First-principles data

A two-dimensional (2D) nanosheet of B2O3 in R-3c, rhombohedral (number of layers: 2) was studied in HSE06@PBE, where its CBM depth below vacuum equals 1.6 eV.

Within r2SCAN, the AgCrTe2 (11-20) surface in R3m, rhombohedral (8.2 Å slab) (remark: doubtful: it includes the strain energy of another functional's geometry) is found to have a surface energy of 0.4 J/m2.

When Ag (Fm-3m) is measured, the mean surface energy is 1.14 J/m² (crystal-vapor). Within SCC-DFTB (tight binding), the fcc Ag (111) surface (7.2 Å slab) is found to have a surface energy of 1.1 J/m2.

Experiment gives Mg0.5Zn0.5O (alloy, P63mc) a band gap of 4.5 eV (film). Within HSE06+D3(BJ), ordered Mg0.5Zn0.5O in P4/mmm, tetragonal is found to have a theoretical widest gap in the density of states around E_F of 3.450 eV and a theoretical energy gap between occupied and unoccupied states of 3.450 eV.

Within PBE, the MnNiSeTe (11-20) surface in P3m1, trigonal (5.8 Å slab) is found to have a mean nearest-neighbour (NN) spacing of 2.437 Å, a z_max − z_min of the slab's atomic positions of 5.022 Å and a shortest interatomic distance of 2.345 Å.

Within PBEsol, the point defect Y_Ga^× in YGa3 in P63/mmc, hexagonal (24-atom host supercell) is found to have an average nearest-neighbor outward relaxation at the defect site of 0.040 Å and a largest atomic shift in the host crystal of 0.320 Å.

Within PBE, the CoAg (11-20) surface in R-3m, rhombohedral (6.8 Å slab) is found to have an average DOS within approximately ±0.2 eV of the Fermi level of 1.056 states/eV per atom, a spin polarization near the Fermi level of -70.53 % and a maximum spin magnetic moment on a single atom of 1.872 Bohr magnetons.

Na substituting for Mg in MgGaAlO4 in Imma (1 in 4) was studied in PBE, where its unit cell dimension a equals 5.862 Å, its b lattice parameter equals 5.965 Å, its lattice parameter c equals 8.412 Å, its average distance from the impurity site to the 4 nearest atoms equals 2.131 Å and its change in cell volume per atom equals 2.366 %.

Within PBE+D3(BJ), the point defect Se_Cl (site 1 of 3) in NbCl4 in C2/m, monoclinic (1 out of 24) is found to have a net spin magnetization integrated over the cell of 0.999 Bohr magnetons and a maximum spin magnetic moment on a single atom of 0.642 Bohr magnetons.

Within LDA, the Ga2Al2N3P (11-20) surface in P3m1, trigonal (5.0 Å slab) is found to have an ionization energy of 5.4 eV.

Within Tersoff (force field), CSi2 in P3m1 is found to have a volume of 13 Å³/atom.

Within r2SCAN, a neutral Si vacancy (next to 3 Si and 1 Sn) in SnSi3 in R3m (28-atom cell, Sn-rich) (remark: doubtful: it includes the strain energy of another functional's geometry) is found to have a formation energy E_f of 2.3 eV.

Within WC, the ordered Hg0.5Zn0.5Te (11-20) surface in R3m, rhombohedral (11.1 Å slab) is found to have an ionization energy of 5.0 eV.

When ZrN (Fm-3m) is measured, the work function is 3.9 eV. Within rVV10, the (10-10) surface of ZrN in P63/mmc (5.5 Å film) is found to have a vacuum work function of 3.9 eV.

A neutral Al-on-P antisite (next to 4 In) in In2Ga2AlP5 in Cm (30-atom cell) was studied in PBE, where its average nearest-neighbor outward relaxation at the defect site equals 0.064 Å and its largest atomic shift in the host crystal equals 0.238 Å.

Within PBEsol, the (010) surface of CoNiGe2 in Pmn21 (10.5 Å film) is found to have a mean nearest-neighbour (NN) spacing of 2.333 Å, a z_max − z_min of the slab's atomic positions of 9.756 Å and a shortest interatomic distance of 2.322 Å.

BiSbO4 in Cmmm, orthorhombic was studied in PBE, where its unit cell dimension a equals 7.195 Å, its b lattice parameter equals 7.434 Å, its lattice parameter c equals 3.309 Å, its ρ equals 7.406 g/cm^3, its mean nearest-neighbour (NN) spacing equals 2.073 Å and its avg. distance from Sb to its 6 NNs equals 2.057 Å.

Within LDA, the (100) surface of RuGa3 in P42/mnm (16.0 Å film) is found to have a theoretical E_g of 0.0 eV.

Within PBEsol, the ordered LiTa0.5Nb0.5O3 (010) surface in Amm2, orthorhombic (13.1 Å slab) is found to have an ionization energy of 7.7 eV.

Within PBE, the chalcopyrite CuInSe2 (110) surface in I-42d, tetragonal (4.1 Å slab) is found to have a surface energy of 0.3 J/m2.

the ordered Sn0.5Ge0.5O2 (100) surface in P-421m, tetragonal (4.6 Å slab) was studied in SevenNet-0+D3(BJ) (machine-learned potential), where its surface energy equals 1.0 J/m2.

Within PBEsol, the point defect C_N in B1 AlN (1 out of 16) is found to have a substitution energy of 4.6 eV.

the Ni3Zn2Ga (110) surface in P4/mmm, tetragonal (7.9 Å slab) was studied in LDA (remark: doubtful: it includes the strain energy of another functional's geometry), where its surface energy equals 1.9 J/m2.

Within PET-OMat-S (machine-learned potential), the gamma′-Cu3Al (100) surface (4.2 Å slab) is found to have a surface energy of 1.3 J/m2.